r2SCAN gives PtNi₅Al₆ (Cmmm) a lattice parameter along the a axis of 4.098 Å, a unit-cell parameter b of 12.31 Å, a length of lattice vector c of 5.814 Å, a theoretical density of 7.366 g/cm^3, an average nearest-neighbor distance of 2.476 Å and a shortest interatomic distance d_min of 2.455 Å.
PBEsol predicts that Mn3N2 (P4/mmm) has a lattice parameter along the a axis of 2.813 Å and a length of lattice vector c of 11.57 Å.
r2SCAN gives Ge₃Sn₂C₃ (Fmm2) a lattice parameter along the a axis of 7.245 Å, a unit-cell parameter b of 7.148 Å, a length of lattice vector c of 10.15 Å, a theoretical density of 6.206 g/cm^3, an average nearest-neighbor distance of 2.124 Å and an average distance between Sn and its 3 nearest neighbours of 2.218 Å.
PBEsol gives a (010)-oriented slab of CaPb₂Te₃ (≈10-Å-thick layer) a lattice parameter along the a axis of 4.526 Å, a unit-cell parameter b of 13.62 Å, an average nearest-neighbor distance of 3.113 Å and a distance between the outermost atomic planes of 6.460 Å.
r2SCAN gives Re_Pd in MoSi2-type Ti₂Pd (1 out of 9) a lattice parameter along the a axis of 3.096 Å, a length of lattice vector c of 9.925 Å, an average of the 8 shortest interatomic distances from the doping site of 2.690 Å and a change in average atomic volume of -0.430 %.
r2SCAN predicts that Ga substituting for Si in Pd2Si (Fm-3m) (1 in 8) has a lattice parameter along the a axis of 5.697 Å, an average of the 8 shortest interatomic distances from the doping site of 2.520 Å and a change in average atomic volume of 0.638 %.
r2SCAN gives Sb_Ta in Ta₄N₅ (I4/m) (with 6.25% antimony) a lattice parameter along the a axis of 6.914 Å, a length of lattice vector c of 4.275 Å, an average of the 6 shortest interatomic distances from the doping site of 2.179 Å and a change in average atomic volume of 1.663 %.
r2SCAN gives Se_N in CuBC₄N₄ (P4̄3m) (with 25% selenium) a lattice parameter along the a axis of 5.745 Å.
r2SCAN predicts that P_Ge (site 4 of 8) in ordered Sn₀.₁₈₇₅Si₀.₃₁₂₅Ge₀.₅ (R3m) (with 4.17% phosphorus) has a lattice parameter along the a axis of 4.076 Å, a length of lattice vector c of 79.68 Å, an average of the 4 shortest interatomic distances from the doping site of 2.397 Å and a change in average atomic volume of -0.375 %.
r²SCAN+D3(BJ) predicts that GeBiTe₃ (P3̄1m) has a lattice parameter along the a axis of 7.365 Å and a length of lattice vector c of 7.441 Å.
r2SCAN gives Sn_Ga (site 5 of 6) in In₂Ga₆P₇As (R3m) (1 out of 18) a lattice parameter along the a axis of 3.982 Å, a length of lattice vector c of 77.62 Å, an average of the 4 shortest interatomic distances from the doping site of 2.567 Å and a change in average atomic volume of 1.423 %.
PBEsol predicts that YbMn2Ge2 (I4/mmm) has a lattice parameter along the a axis of 3.875 Å, a length of lattice vector c of 10.72 Å, a theoretical density of 8.836 g/cm^3, an average nearest-neighbor distance of 2.516 Å and a shortest interatomic distance d_min of 2.389 Å. Experiment gives it a = 4.043, c = 10.941 Å (diffraction).
r2SCAN predicts that Ta_Pt in pyrite-type PtN₂ (1 out of 8) has a lattice parameter along the a axis of 4.863 Å, an average of the 6 shortest interatomic distances from the doping site of 2.140 Å and a change in average atomic volume of 2.171 %.
r2SCAN predicts that Sc₂InGaO₆ (R3) has a lattice parameter along the a axis of 5.301 Å and a length of lattice vector c of 14.20 Å.
PBEsol gives a (100) film of V4Rh5 (about 8 Å thick ({110} on the underlying cubic axes)) a lattice parameter along the a axis of 3.748 Å, a unit-cell parameter b of 8.003 Å, an average nearest-neighbor distance of 2.480 Å and a distance between the outermost atomic planes of 6.549 Å.
r2SCAN predicts that Fe_Cu in CuSbTe (Pnma) (1 out of 8) has a lattice parameter along the a axis of 12.96 Å, a unit-cell parameter b of 4.333 Å, a length of lattice vector c of 6.105 Å, an average of the 4 shortest interatomic distances from the doping site of 2.579 Å and a change in average atomic volume of 0.521 %.
r2SCAN gives Pb_Ru in Ba₂LaRuO₆ (R3̄) (1 out of 4) (remark: not the ground state) a lattice parameter along the a axis of 6.133 Å, a length of lattice vector c of 14.79 Å, an average of the 6 shortest interatomic distances from the doping site of 2.158 Å and a change in average atomic volume of 2.370 %.
HSE06 gives Mn substituting for Al (site 3 of 3) in Al4CO4 (Cmc21) (1 in 24) a lattice parameter along the a axis of 5.754 Å, a unit-cell parameter b of 8.530 Å, a length of lattice vector c of 9.125 Å, an average of the 4 shortest interatomic distances from the doping site of 1.957 Å and a change in average atomic volume of 0.415 %.
r2SCAN predicts that Mg_V (site 1 of 2) in MnV₂ZrO₆ (R3) (1 out of 8) has a lattice parameter along the a axis of 5.205 Å, a length of lattice vector c of 13.96 Å, an average of the 6 shortest interatomic distances from the doping site of 2.090 Å and a change in average atomic volume of -0.327 %.
r2SCAN gives InGa₂AlP₄ (Pmm2) a lattice parameter along the a axis of 3.930 Å, a unit-cell parameter b of 3.936 Å and a length of lattice vector c of 11.18 Å.
r2SCAN gives Te_As in Rb₂NaAs (P6₃/mmc) (1 out of 8) a lattice parameter along the a axis of 5.465 Å, a length of lattice vector c of 11.43 Å, an average of the 3 shortest interatomic distances from the doping site of 3.355 Å and a change in average atomic volume of 2.958 %.
r2SCAN gives Sc8C3NS3 (R-3m) a lattice parameter along the a axis of 6.803 Å and a length of lattice vector c of 17.54 Å.
r²SCAN+D3(BJ) predicts that Re_Ta (14-fold site) in Ta₂Se (P4/nmm) (1 out of 16) has a lattice parameter along the a axis of 3.352 Å, a length of lattice vector c of 9.929 Å, an average of the 14 shortest interatomic distances from the doping site of 2.987 Å and a change in average atomic volume of -0.491 %.
r2SCAN gives Sb_Se (site 6 of 6) in ordered Mg₀.₅Zn₀.₅Se (P3m1) (with 16.7% antimony) a lattice parameter along the a axis of 4.072 Å, a length of lattice vector c of 21.08 Å, an average of the 4 shortest interatomic distances from the doping site of 2.764 Å and a change in average atomic volume of 3.258 %.
r2SCAN predicts that Sc₄ZnPt₇ (C2) (pair in the far arrangement) has a lattice parameter along the a axis of 5.616 Å, a unit-cell parameter b of 24.79 Å, a length of lattice vector c of 5.627 Å and a closest separation of the Zn atom pair of 5.081 Å.
HSE06 predicts that a two-dimensional structure of ordered PtS₀.₅Se₁.₅ has a lattice parameter along the a axis of 3.648 Å, a unit-cell parameter b of 12.64 Å and a distance between the outermost atomic planes of 2.770 Å.
r2SCAN predicts that La₂CoAg (P2₁/m) has a lattice parameter along the a axis of 5.837 Å, a unit-cell parameter b of 4.589 Å, a length of lattice vector c of 8.077 Å, a theoretical density of 7.257 g/cm^3, an average nearest-neighbor distance of 2.701 Å and an interaxial angle β in the conventional cell of 109.9 °.
PBEsol predicts that Cd_Pd (next to 6 Co, 2 Ni and 4 Pd) in Co₇Pd₃Ni₂ (Amm2) (1 out of 9) has a lattice parameter along the a axis of 8.208 Å, a unit-cell parameter b of 2.579 Å, a length of lattice vector c of 13.23 Å, an average of the 12 shortest interatomic distances from the doping site of 2.645 Å and a change in average atomic volume of 0.775 %.
r2SCAN gives Be_Pb (site 2 of 2) in Pb₃O₄ (Pbam) (1 out of 12) (remark: doubtful) a lattice parameter along the a axis of 6.863 Å.
HSE06 predicts that B_Ge in clinopyroxene MgGeO₃ (C2/c) (with 25% boron) has a lattice parameter along the a axis of 9.361 Å, a unit-cell parameter b of 8.992 Å, a length of lattice vector c of 5.031 Å, an average of the 4 shortest interatomic distances from the doping site of 1.501 Å and a change in average atomic volume of -4.901 %.
r2SCAN predicts that Bi_Nb in NbVO₅ (Pnma) (1 out of 4) has a lattice parameter along the a axis of 11.93 Å, a unit-cell parameter b of 5.515 Å, a length of lattice vector c of 6.958 Å, an average of the 6 shortest interatomic distances from the doping site of 2.070 Å and a change in average atomic volume of -0.901 %.
r2SCAN predicts that AgCu (R3̄m) has a lattice parameter along the a axis of 2.777 Å, a length of lattice vector c of 13.10 Å, a theoretical density of 9.761 g/cm^3, an average nearest-neighbor distance of 2.708 Å and a shortest interatomic distance d_min of 2.708 Å. In the lab, AgCu (amorphous) shows a density of 9.75 g/cm³ (metallic glass).